Calculated properties

Compound	Space group	System	Functional	Remark	Result	experiment
TmCuW2O8	P2/c, monoclinic	H interstitial	the study of a defect in HSE06 (with r²SCAN's lattice and size correction)	4f levels left out	defect's acceptor level by HSE06, above the valence-band top 1.58 eV; defect's deepest level by HSE06, from the nearer band edge 0.77 eV; interstitial hydrogen's donor level below the conduction-band bottom, by HSE06 0.77 eV; formation energy of interstitial H⁺ at the valence-band top, from H2 gas, by HSE06 0.19 eV	-
LiBiSiO4	Pna2_1, orthorhombic	-	DD-r²SCANH with spin-orbit coupling	-	calculated band gap 5.08 eV	-
LaNi2Al3	P6/mmm	-	DFT (r2SCAN)	-	volume 16.8 Å³ per atom	LaNi2Al3 (Cmcm): volume 17.06 Å³/atom (diffraction)
Sc5Se5S2	C2/m	-	r²SCAN+rVV10	-	net moment 0.00 μB per atom	-
MnAlCl6	C2, monoclinic	(20-1) face	r²SCAN+rVV10	-	surface energy 0.25 J/m²	-
Ti3GaC2 MAX phase	-	-	DFT (PBEsol)	-	net moment 0.00 μB per atom	-
Cd2Ti3O8	C2/m	-	r²SCAN for the defects, against the other code's G0W0 band edges	-	p-type doping limit above G0W0's valence-band top 1.89 eV; n-type doping limit below G0W0's conduction-band bottom 0.40 eV	-
Hf2CuGe4	Cmcm	(010) surface	DFT (r2SCAN)	-	surface energy 1.32 J/m²	-